Calculated properties

1. intermetallic La₂Zn₅Sn (#63): r2SCAN mean atomic volume 22 A^3/atom [measured: volume = 21.76 Å³/atom (200 K, diffraction)]
2. SiPN3 (P21), gap: HSE06, wavelength: 589, thickness: 500: r2SCAN theoretical Kane energy parameter of the lowest vertical band-to-band transition 0.60 eV
3. intermetallic Co₂₄Pt₅ (#87): r2SCAN magnetic moment per atom 1.6 μB/atom
4. Co2Be3 (Cmcm), (131) surface: r2SCAN workfunction 4.9 eV
5. NbV₂S (niobium vanadium sulfide) (#63): r2SCAN+DMFT at 600 K with a fixed double counting resistivity change with the assumed scattering rate scaled by 0.1 83 %
6. MgZrN₂ (magnesium zirconium nitride) (#141): a calculation of effective masses (r2SCAN on HSE06's structure, without spin-orbit coupling) separation ΔE between the top valence band and the next lower band at the hole band edge 0.00 eV
7. YBiV₂O₈ (yttrium bismuth vanadium oxide) (#119): r2SCAN magnetic moment per atom 0.0 μB/atom
8. Sc5Sb4Se (Immm): r2SCAN+rVV10 formation energy -1.3 eV atom⁻¹
9. Mg₂Ge₃O₈ (#186): r2SCAN+U magnetic moment per atom 0.0 μB/atom
10. BiSeCl (bismuth selenide chloride) (#62): AMSET (on r2SCAN's bands) electron mobility in the photodiode 8.2 cm²/Vs, μ_p in the photodiode 2.0 cm²/Vs
11. Ca3Mn2Si3O12 (I41/a): r2SCAN+U mean atomic volume 11 A^3/atom [measured: Ca3Mn2Si3O12 (Ia-3d): volume = 10.99 Å³/atom (diffraction)]
12. LiTa₃B₈ (lithium tantalum boride) (#191): r2SCAN magnetic moment per atom 0.0 μB/atom
13. LaPrS₃ (lanthanum praseodymium sulfide) (#62): r2SCAN+rVV10 (remark: 4f moments left out) magnetic moment per atom 0.0 μB/atom
14. HfTeO5 (C2/c), wavelength: 193, thickness: 2000, diameter: 80, bias: 5, gap: G0W0, bands: semilocal: G0W0@r2SCAN, with r2SCAN's spin-orbit correction theoretical energy gap of the photodiode's absorbing layer 4.58 eV
15. Nb4CrSi3 (I4/mcm): r2SCAN rms group velocity of electrons at the Fermi energy 2.40 10⁵ m/s, plasma energy along the a direction 1.98 eV, plasma energy along the b direction 1.98 eV, ħω_p,c 1.86 eV
16. Ba₂TeBr₂ (#164): Boltzmann equation in r2SCAN+rVV10 relative coherence contribution to the lattice thermal conductivity at 300 K (dispersion-corrected r2SCAN) 4.97 %, κ_L anisotropy (max/min) at 300 K from the r²SCAN phonon BTE 1.15, lattice contribution to the thermal conductivity along the least conducting axis at 300 K, calculated by solving the BTE with the r²SCAN functional 1.62 W/(m·K), mean fractional phonon linewidth ⟨Γ/ω⟩ at T = 300 K from vdW-corrected r²SCAN 2.3 %, directionally averaged lattice thermal conductivity κ_L at 300 K from the r2SCAN phonon BTE 1.70 W/(m·K)
17. Al₂S₃ (aluminium sulphide) (#167): r2SCAN D_calc 2.89 g/cm^3, cohesive energy of the solid 4.42 eV atom⁻¹ [measured: density = 2.36 g/cm³ (γ); Al2S3 (P61): cohesive energy = 4.59 eV per atom (heats of formation)]
18. NiMgP₄O₁₂ (#15): r2SCAN+U phonon mean free path at 50% cumulative lattice thermal conductivity at 300 K (BTE, r2SCAN+U) 19.3 nm, relative weight of four-phonon processes in the scattering of heat-conducting phonons at 300 K (r2SCAN+U Boltzmann transport) 23.3 %
19. Sc5GeTe5 (C2/m): r2SCAN+rVV10 formation energy -1.4 eV atom⁻¹
20. SrZrSe3 (Pnma): r2SCAN magnetic moment per atom 0.0 μB/atom
21. SrBiFeTiO6 (R3): r2SCAN+U D_calc 6.65 g/cm^3, energy above the convex hull of competing phases 21 meV per atom
22. LaPd2Al2 (P4/nmm), (100) surface: r2SCAN workfunction 3.9 eV
23. PrInTe₂ (praseodymium indium telluride) (#166): r2SCAN+rVV10 D_calc 6.00 g/cm^3, energy above the convex hull of competing phases 50 meV per atom
24. V₄Si₂C (#55): r2SCAN mean atomic volume 12 A^3/atom